Computed values

CdSe (R3m); DD-RSH-CAM; calculated minimum direct band gap: 1.902 eV [expt.: CdSe (P63mc): band gap 1.8 eV (295 K)]
ZrTl₂F₆ (P3̄m1), at p = 7.5 GPa; TPSSh; calculated minimum direct band gap: 5.641 eV
wolframite-type VInO₄, biaxially strained by -0.75% in the (100) plane; HSE12s; calculated minimum direct band gap: 3.382 eV
TaAg₂AsO₆ (P1̄), same cell size and shape as Ag₂VAsO₆; HISS; calculated minimum direct band gap: 4.177 eV
Hg₂PdRb₂Cl₈ (C2/m), +0.75% shear deformation between [010] and [001]; HSE12; calculated minimum direct band gap: 3.920 eV
rutile SnO₂, +3% shear deformation between [001] and [110]; hybrid DFT (HSE06); calculated minimum direct band gap: 2.787 eV [expt.: unstrained SnO2 (P42/mnm): band gap 3.59 eV]
ordered Mg₀.₇₅Zn₀.₂₅O (P4̄3m); hybrid DFT (HSE06); calculated minimum direct band gap: 4.457 eV
H2As2ZrO6 (P-3m1), on the lattice of H2P2ZrO6; HSE06+D3; calculated minimum direct band gap: 6.512 eV
Y3Sc2AlN6 (C2/m); DD-PBE0; calculated minimum direct band gap: 1.018 eV
ZnAgAsO₄ (I4̄), biaxially strained by +1.5% in the (001) plane; HISS; calculated minimum direct band gap: 4.428 eV
TiSi₂C₃ (P3m1), at p = 15 GPa; DFT-PBEsol; calculated minimum direct band gap: 1.067 eV
BaPbSe2 (R-3m); HLE17; calculated minimum direct band gap: 2.368 eV
ScIn2N3 (P-3m1), -1.5% biaxial strain in the (0001) plane; GW (G0W0 from HSE06); calculated minimum direct band gap: 2.344 eV
MoScN₃ (Ama2), same cell size and shape as YMoN₃; rev-vdW-DF2; calculated minimum direct band gap: 0.664 eV
PbMgS₂ (C2/m); DFT (r2SCAN); calculated minimum direct band gap: 2.249 eV
Bi₂STeI₂ (P3m1); HSE06+D3; calculated minimum direct band gap: 1.743 eV
MgCaPH (R3̄m), biaxially strained by +2% in the (112̄0) plane; hybrid DFT (HSE06); calculated minimum direct band gap: 3.022 eV; strain energy: 4.763 meV atom⁻¹; average in-plane normal stress (+ tensile, − compressive): 1.993 GPa
ordered Cd₀.₅Hg₀.₅PbS₁.₅Se₀.₅ (Pm); PBEsol+U; calculated minimum direct band gap: 1.489 eV
K4Au4Se2TeS (Imm2); vdW-DF3-opt1 (remark: doubtful: it relaxed to a cell whose proportions differ from the given one's by over 8%); calculated minimum direct band gap: 2.093 eV
GaZnRbBr₆ (P312); RS-DDH; calculated minimum direct band gap: 4.893 eV
BiSbSSe₂ (P3m1); GW (G0W0 from r2SCAN); calculated minimum direct band gap: 0.648 eV
ordered Hg₀.₈Zn₀.₂S₀.₂Se₀.₈ (R3m); PBE0; calculated minimum direct band gap: 0.715 eV
MgZnHfO4 (Imma); DFT (r2SCAN); calculated minimum direct band gap: 3.907 eV
paraguanajuatite (Bi₂Se₃), uniaxial strain ε = -3% along [0001]; HSE06+D3(BJ); calculated minimum direct band gap: 0.422 eV [expt.: unstrained Bi2Se3 (tetradymite, R-3m): band gap 0.27 eV (298 K)]